Computed values

We ran r2SCAN+rVV10 on Na₅LaSe₄ [I4̄2d, #122] and found that its volume is 24.7 Å³ per atom. When RbLuW₂O₈ [R3̄, #148] is calculated with HSE06, the calculated least direct gap is 6.59 eV, the density is 5.14 g/cm³ and the energy above competing phases is 37 meV/atom. We ran r2SCAN+U on MnNb₂O₆ [R3, #146] and found that its volume is 12.7 Å³ per atom. When MnNb2O6 (Pbcn) is measured, the volume is 11.73 Å³/atom (diffraction). We ran r2SCAN on NaMnSe₂ [P3m1, #156] and found that its share of Se p in the states at the Fermi level is 81 %. When quadruple perovskite YCu3Fe4O12 [Im-3] is calculated with r2SCAN+U, the volume is 10.0 Å³ per atom. When it is measured, the volume is 9.76 Å³/atom (300 K, diffraction). We ran PBE on Lu₄O₃(PO₄)₂ [P1, #1] and found that its calculated band gap is 3.36 eV. We ran r2SCAN on Ru₄Pt₄Sb [I4₁/amd, #141] and found that its magnetic moment is 0.00 μB per atom. We ran r2SCAN on NdThOs3Si3 [P4/nmm] and found that its volume is 18.6 Å³ per atom. We ran r2SCAN on SrPd2Cd2 [I4/mmm] and found that its formation energy is -0.44 eV per atom. When LiPtGe [P4/nmm, #129] is calculated with r2SCAN, the calculated band gap is 0.00 eV. We ran r2SCAN on ScAgSn [Pnma, #62] and found that its magnetic moment is 0.00 μB per atom. We ran r2SCAN on Tl2ReI6 [Fm-3m] and found that its formation energy is -0.37 eV per atom. When Ba₂PaP₃ [C2/m, #12] is calculated with HSE06, the calculated band gap is 1.16 eV. When Ba₅Bi₂O₉Cl₂ [R3̄m, #166] is calculated with r2SCAN, the magnetic moment is 0.00 μB per atom. When AlSI [P2/c, #13] is calculated with r2SCAN, the calculated band gap is 3.80 eV. When Cs₂K₂AuBi [P6̄m2, #187] is calculated with r2SCAN+rVV10, the density is 5.08 g/cm³, the energy above competing phases is 59 meV/atom and the cohesive energy is 2.04 eV/atom. When K₂SrSnI₆ [R3, #146] is calculated with r2SCAN, the volume is 47.7 Å³ per atom. When Sr2CdBi2 [Cmc21] is calculated with HSE06, the calculated band gap is 0.46 eV. When alpha-LiGaO2 [R-3m] is calculated with PBE, the density is 4.92 g/cm³, the energy above competing phases is 71 meV/atom and the cohesive energy is 4.57 eV/atom. In experiments on LiGaO2 (orthorhombic, class 2mm, Pna21), the density is 4.19 g/cm³. We ran vdW-DF3-opt2 on CsSnN [F4̄3m, #216] and found that its magnetic moment is 0.00 μB per atom. When PbFCl-type SmOCl is calculated with r2SCAN+rVV10, the density is 6.35 g/cm³ and the energy above competing phases is -191 meV/atom. When HgVCl₃ [P6₃/mmc, #194] is calculated with r2SCAN+U, the largest atomic moment is 1.78 μB and the magnetisation is 0.00 T. We ran r2SCAN on Li₂MnTeSe [I2₁2₁2₁, #24] and found that its density is 3.79 g/cm³ and its cohesive energy is 3.29 eV/atom. When Ag₃Bi₂O₆Cl [P3̄1m, #162] is calculated with r2SCAN+rVV10, the density is 7.34 g/cm³, the energy above competing phases is 115 meV/atom, the cohesive energy is 3.40 eV/atom and the states at Fermi level is 0.32 per eV per atom. We ran r2SCAN on Si [Cmmm, #65] (without spin polarization) and found that its volume is 20.7 Å³ per atom. As measured, Si (Fd-3m) has a volume of 20.02 Å³/atom (298 K, diffraction). When CsZnVF₆ [Imma, #74] is calculated with r2SCAN, the splitting of the conduction edge between the spins is 0.00 eV. When PdF₃ [R3̄, #148] is calculated with PBE, the magnetic moment is 0.00 μB per atom. In the lab, PdF3 (R-3) shows a saturation moment per atom of 0.225 μB (LiSbF6 type, 4.2 K, magnetization vs 1/H). We ran r2SCAN+U on Co₂F₇ [P1̄, #2] (remark: the magnetic order is undecided) and found that its largest atomic moment is 3.27 μB, its magnetisation is 0.10 T and its lead of parallel spins over the best other order is -8 meV per magnetic atom. We ran HSE06 on TlC₈F [P3, #143] and found that its calculated least direct gap is 0.21 eV. We ran r2SCAN on Tl2CdF4 [Pnnm] and found that its formation energy is -2.11 eV per atom. When WSeBr₃ [C2/m, #12] is calculated with r2SCAN+rVV10, the density is 6.22 g/cm³ and the cohesive energy is 3.68 eV/atom. We ran r2SCAN+U on Li₂MgF₄ [C2/m, #12] and found that its volume is 9.8 Å³ per atom.